Computed values

## K2Y2ZrSe6 in C2/m, monoclinic
r2SCAN+rVV10 results
electron density of states mass: 1.2 m_e
effective density of conduction states at 300 K: 3.5e+19 per cm³
distance to the next conduction band: 0.26 eV
hole mass: 0.66 m_e
hole density of states mass: 1.3 m_e
effective density of valence states at 300 K: 3.8e+19 per cm³

## LiPmGeO4 in Pbcn, orthorhombic
r²SCAN results
remark: 4f levels left out
calculated least direct gap: 5.04 eV

## C14H20N2S2 in P21/c, monoclinic
r2SCAN+rVV10 results
formation energy: -0.09 eV per atom

## Rh2SnSb in Pmc21, orthorhombic
r²SCAN results
permittivity at 633 nm (ε1): 5.0
permittivity at 633 nm (ε2): 23

## LiTlZnSe2 in C2/m, monoclinic
r²SCAN results
volume: 24.1 Å³ per atom

## CuAuSe3 in Pnma, orthorhombic
r²SCAN results
field gradient Vzz (Cu): 3.46 ×10²¹ V/m²
field gradient's asymmetry (Cu): 0.91
quadrupole coupling size (Cu): 18.4 MHz
highest NQR line (Cu): 10.4 MHz

## Ba2AgAuP2 in P-6m2, hexagonal
r2SCAN+rVV10 results
interband ε2 (3 eV): 9.8
interband ε2 (5 eV): 7.0

## CoCuGe in P4/nmm
r²SCAN results
unscreened plasma energy of free electrons: 3.30 eV
least unscreened plasma energy over polarisations: 2.43 eV
lowest plasmon: 17.48 eV
plasmonic quality −ε1/ε2 at 633 nm: 0.16
sunlight absorbed by an opaque piece: 41 %
daylight through a 10 nm film: 22 %

## Mg3GeN in Pm-3m, cubic
r²SCAN results
elastic constant (C11): 125 GPa
elastic constant (C12): 68.5 GPa
elastic constant (C44): 72.0 GPa

## BaGa2UBr8 in P2/m, monoclinic
HSE06 results
calculated least direct gap: 2.26 eV

## Rb2KNp2O7 in P-1
r2SCAN+U results
energy above hull: 31 meV/atom
density: 6.30 g/cm³

## Ba2Sr6Ni in Fm-3m
r²SCAN results
volume: 51.9 Å³ per atom

## Ag2PdCr2O6 in C2/m, monoclinic
r2SCAN+U shifted to the HSE06 gap results
refractive index at 589 nm (nearly perpendicular to the ab plane): 2.42
refractive index at 589 nm (along b): 2.63
refractive index at 589 nm (at 8° from a): 2.67

## PdTiTe2 in P21/c, monoclinic
HSE06 results
calculated band gap: 0.28 eV

## NaLi3Zr2S6 in C2/m
r²SCAN results
energy above hull: 42 meV/atom
cohesive energy: 4.60 eV/atom
density: 3.07 g/cm³

## Rb2IrF6 in P-3m1, trigonal
r²SCAN results
volume: 16.2 Å³ per atom
experimental value: volume = 16.45 Å³/atom (296 K, diffraction)

## Sr3GaSb3 in P21/c
r2SCAN+rVV10 shifted to the HSE06 gap results
calculated onset above band gap: 0.49 eV
onset of direct absorption at 10 per μm: 1.82 eV
direct absorption at 589 nm: 18 per μm
efficiency of an ideal solar cell 0.5 μm thick by direct absorption: 18.5 %

## CaPdGaGe2 in I4mm, tetragonal
r²SCAN results
quadrupole coupling size (Pd): 27.5 MHz
highest NQR line (Pd): 8.24 MHz
field gradient Vzz (Ga): -5.93 ×10²¹ V/m²
field gradient's asymmetry (Ga): 0.00
quadrupole coupling size (Ga): 24.5 MHz
highest NQR line (Ga): 12.3 MHz

## CsBiUO6 in Imma, orthorhombic
r2SCAN shifted to the HSE06 gap results
refractive index at 589 nm (along a): 2.33
refractive index at 589 nm (along b): 2.16
refractive index at 589 nm (along c): 2.21

## RbCuThSe3 in Cmcm, orthorhombic
r2SCAN+rVV10 results
mean Bader charge (Rb): 0.81 e
mean Bader charge (Cu): 0.31 e
mean Bader charge (Th): 2.21 e
mean Bader charge (Se): -1.11 e

## Mg3Rh2Cd3 in P-62m, hexagonal
r²SCAN results
resistivity times mean free path along worst axis: 18.2 ×10⁻¹⁶ Ω m²

## KLi2NpI6 in R3, rhombohedral
r2SCAN+rVV10 results
effective density of valence states at 300 K: 4.6e+20 per cm³
distance to the next valence band of its spin: 0.06 eV
distance to the valence top of the other spin: 1.10 eV

## La4As2Cl3 in P-3m1, trigonal
r2SCAN+rVV10 results
states at the Fermi level: 0.47 per eV per atom

## SrRhZn in P4/nmm, tetragonal
r²SCAN results
field gradient Vzz (Zn): 5.08 ×10²¹ V/m²
field gradient's asymmetry (Zn): 0.00
quadrupole coupling size (Zn): 15.0 MHz
highest NQR line (Zn): 4.49 MHz